{"formula": "Sr5V2Mn3O15", "sg": "P1, no. 1", "xc": "PBE+U", "magnetic moment [μB/atom]": 0.0}
{"formula": "ordered NaBr0.25Cl0.75", "sg": "Pm-3m, no. 221", "case": "biaxially strained by +1.5% in the (001) plane", "xc": "revPBE+D3(BJ)", "theoretical band gap [eV]": 5.1}
{"formula": "Cu3Al5", "sg": "Pmm2, no. 25", "case": "uniaxial strain ε = -1.5% along [001]", "xc": "EAM (force field)", "volume [Å³/atom]": 13}
{"formula": "ErSb", "sg": "Fm-3m, no. 225", "case": "using the ErAs cell parameters", "xc": "WC", "magnetic moment [μB/atom]": 1.3}
{"formula": "Tl2SeBr6", "sg": "Fm-3m, no. 225", "xc": "SevenNet-0 (machine-learned potential)", "volume [Å³/atom]": 33}
{"formula": "ordered GeS0.5Se0.5", "sg": "P2_1/c, no. 14", "xc": "rVV10", "volume [Å³/atom]": 24}
{"formula": "B2 TiCo", "xc": "vdW-DF-cx", "magnetic moment [μB/atom]": 0.3}
{"formula": "Ni3SO6", "sg": "R3, no. 146", "case": "biaxially strained by +1.5% in the (0001) plane", "xc": "rev-vdW-DF2+U", "remark": "not the ground state", "largest spin moment on one atom [μB]": 1.755}
{"formula": "Ba2LaTaO6", "sg": "R-3, no. 148", "xc": "PBEsol", "theoretical smallest direct gap [eV]": 3.779}
{"formula": "Rb5FeO4", "sg": "Pmn2_1, no. 31", "xc": "r2SCAN", "largest spin moment on one atom [μB]": 3.920}
{"formula": "Mn2Sb", "sg": "P4/nmm, no. 129", "case": "ferromagnetic", "xc": "LAK", "remark": "doubtful: it includes the strain energy of another functional's geometry", "formation energy [eV/atom]": 0.2, "measured": "Mn2Sb (P4/nmm): formation enthalpy -7.8 kcal/mol (298 K)"}
{"formula": "Li2CdGe", "sg": "Fm-3m, no. 225", "xc": "PBEsol", "formation energy [eV/atom]": -0.3}
{"formula": "CuGaSeTe", "sg": "P3m1, no. 156", "xc": "PBE+D3(BJ)", "volume [Å³/atom]": 24}
{"formula": "α-BeSO4", "case": "uniaxial strain ε = -1% along [110]", "xc": "PBEsol", "static dielectric constant": 4}
{"formula": "ordered SnSSe0.5Te0.5", "case": "2D sheet", "xc": "PBEsol", "remark": "doubtful: the cells may differ in a second way, such as a distortion that only some of them made, so their differences needn't come from the stated change", "theoretical band gap [eV]": 0.0}
{"formula": "NiCu5", "sg": "C2/m, no. 12", "case": "+2% (001) biaxial strain, out-of-plane dimension fixed", "xc": "WC", "theoretical band gap [eV]": 0.0}
{"formula": "CoGe", "sg": "Pnma, no. 62", "xc": "PBEsol", "formation energy [eV/atom]": -0.3}
{"formula": "TiSiC2", "sg": "P6_3mc, no. 186", "xc": "SevenNet-0 (machine-learned potential)", "elastic constant C44 [GPa]": 62.62}
{"formula": "Ge3Si", "sg": "P3m1", "case": "+6.75% shear strain between [0001] and [11-20]", "xc": "GFN1-xTB (tight binding)", "remark": "without LO-TO splitting", "highest zone-center phonon [cm-1]": 331}
{"formula": "InGaAlP3", "sg": "Imm2", "case": "+1% biaxial strain in the (001) plane", "xc": "PBE", "theoretical smallest direct gap [eV]": 1.273}
{"formula": "MgHfO3", "sg": "C2/m, no. 12", "xc": "PBE", "transverse speed of sound in a polycrystal [km/s]": 2.461, "elastic Debye temperature [K]": 348.4}
{"formula": "ordered Ta0.5Nb0.5As0.5P0.5", "sg": "Imm2, no. 44", "case": "biaxially strained by -3% in the (001) plane", "xc": "PBE", "lattice constant a [Å]": 3.274, "lattice constant b [Å]": 3.330, "lattice constant c [Å]": 11.95, "density [g/cm³]": 9.680, "mean distance to the nearest neighbour [Å]": 2.534, "shortest distance from As to its first shell of neighbours [Å]": 2.573}
{"formula": "InB3N4", "sg": "P-43m, no. 215", "xc": "LDA", "electron effective mass [m_e]": 0.92}
{"formula": "TaMn2Al", "sg": "Fm-3m, no. 225", "xc": "PBEsol", "lowest optical phonon at the zone centre (negative if imaginary) [cm⁻¹]": 223.2}
{"formula": "Zr4O7Te", "sg": "Pmm2, no. 25", "xc": "r2SCAN", "remark": "doubtful: it includes the strain energy of another functional's geometry", "formation energy [eV/atom]": -3.3}
{"formula": "BiTaO4", "sg": "Cmmm, no. 65", "xc": "PW91", "volume [Å³/atom]": 15, "measured": "BiTaO4 (Pnna): volume 13.72 Å³/atom (diffraction)"}
{"formula": "Gd3ReC7", "sg": "Cmcm", "xc": "PBE+U", "lattice constant a [Å]": 3.662, "lattice constant b [Å]": 13.17, "lattice constant c [Å]": 11.81}
{"formula": "W2S3Se", "sg": "P3m1", "case": "at 3 GPa", "xc": "PBE+D3(BJ)", "remark": "without LO-TO splitting", "highest zone-center phonon [cm-1]": 439}
{"formula": "AgCd2CCl", "sg": "P4/mmm, no. 123", "case": "shear strain of +0.75% between the [100] and [001] directions", "xc": "r2SCAN", "energy relative to the unstrained cell [meV/atom]": 0.064, "shear stress [GPa]": 0.141}
{"formula": "TiRuO4", "sg": "P21/c", "xc": "PBEsol", "formation energy [eV/atom]": -1.9}
{"formula": "YScAs2", "sg": "P4/mmm, no. 123", "xc": "PW91", "volume [Å³/atom]": 23}
{"formula": "MnNbP2", "sg": "P-3m1, no. 164", "xc": "PBE", "density [g/cm³]": 6.013, "mean distance to the nearest neighbour [Å]": 2.399, "lattice constant a [Å]": 3.320, "lattice constant c [Å]": 6.071, "mean distance from the Nb site to its 6 nearest neighbours [Å]": 2.546}